First-principles data

tetragonal O3W (P4/nmm) | r2SCAN | calculated electronic band gap: 0.94 eV [expt.: O3W (phase not stated): band gap 2.8 eV (indirect, approximate)]
Li18Si3Sn5 (P3m1) | r2SCAN | average DOS within approximately ±0.4 eV of the Fermi level: 0.208 states/eV per atom
As3In6N2Sb (P3m1), -3% uniaxial strain along [11-20], other dimensions held | LDA | strain energy per atom: 6.632 meV/atom | uniaxial normal stress (compression negative): -2.789 GPa
AlAs3GaIn (P3m1) | GFN1-xTB (tight binding) | B0: 60 GPa
Al4AsP3 (Amm2) | HSE06@PBE | calculated electronic band gap: 2.02 eV
AlN2Sc (C2/m) | r2SCAN | mean atomic volume: 9.9 Å³/atom
BrClCs2 (Fm-3m) | r2SCAN | formation energy: -2.18 eV atom⁻¹
OSn (Cmce), started as Cmc21 | PBE+D3(BJ) | mean atomic volume: 17.4 Å³/atom [expt.: OSn (P4/nmm): volume 17.46 Å³/atom (diffraction)]
PbSe (Fm-3m), at 4 GPa | PET-OMat-S (machine-learned potential) | B0: 60 GPa [expt.: PbSe (Fm-3m) at ambient pressure: bulk modulus 54.1 GPa]
AlMn2P2 (Cmmm) | PBE | net magnetic moment μ: 0.75 μB per atom
CoFe4Mn (Pm) | PET-OMat-S (machine-learned potential) | Hill-averaged shear modulus GH: 82.36 GPa | Young's modulus (Voigt–Reuss–Hill average): 211.2 GPa
F2HfN2Zr (P-4m2), +1% uniaxial strain along [110] | PBEsol | mean atomic volume: 11.3 Å³/atom
INi2P (Pmn21) | WC | average DOS within approximately ±0.2 eV of the Fermi level: 0.598 states/eV per atom
CoNi6Pd (P4/mmm) | r2SCAN | theoretical density: 9.595 g/cm^3 | mean NN distance: 2.461 Å | a-axis lattice constant: 3.577 Å | cell parameter along the c axis: 7.000 Å | average Co-site bond length (12 nearest neighbors): 2.469 Å
AlGaNSb (R3m) | MACE-MPA-0 (machine-learned potential) (remark: doubtful: it relaxed to a cell whose proportions differ from the given one's by over 8%) | formation energy: -0.09 eV atom⁻¹
Se2Zr (Fm-3m) | PW91 | average Fermi velocity: 3.333 10⁵ m/s